First-principles data

## InBeN (#64), (001) surface plane, 7.5 Å thin film
r2SCAN meta-GGA results
ionization potential: 4.35 eV

## GaAlO₃ (#148), (0001) surface plane, 8.9 Å thin film
DFT (PBE) results
ionization potential: 6.54 eV

## CdInAlO₄ (#160), (11-20) surface plane, 8.4 Å thin film
HSE06 hybrid DFT results
ionization potential: 6.83 eV

## delta-gallium monoselenide (#186), atomically thin sheet, 2-layer-thick film
HSE06@PBE results
ionization potential: 5.85 eV
experiment: GaSe (P-6m2): ionisation energy = 5.4 eV (ultraviolet photoemission in ultrahigh vacuum)

## ordered Sn₀.₅Si₀.₅O₂ (#65), (010) surface plane, 15.9 Å thin film
r2SCAN meta-GGA results
ionization potential: 7.42 eV

## In₃PAs₂ (#156), (11-20) surface plane, 6.5 Å thin film
AM05 results
ionization potential: 4.94 eV

## β-gallium monosulfide, atomically thin sheet, 4-layer-thick film
HSE06 hybrid DFT results
ionization potential: 6.25 eV
experiment: GaS (P63/mmc): ionisation energy = 6.5 eV

## CdI2-type stannic selenide, atomically thin sheet, 5-layer-thick film
PBE+D3 results
ionization potential: 5.95 eV

## ordered CdS₀.₄Se₀.₄Te₀.₂ (#44), (100) surface plane, 6.4 Å thin film
DFT (PBEsol) results
ionization potential: 5.65 eV

## LaBiS₃ (#156), (11-20) surface plane, 4.6 Å thin film
HSE06@PBE results
ionization potential: 6.00 eV

## Cu₃In₂AlO₆ (#12), (100) surface plane, 10.1 Å thin film
RPBE results
ionization potential: 4.68 eV

## ScTlS₂ (#194), (11-20) surface plane, 9.5 Å thin film
HSE06 hybrid DFT results
ionization potential: 4.63 eV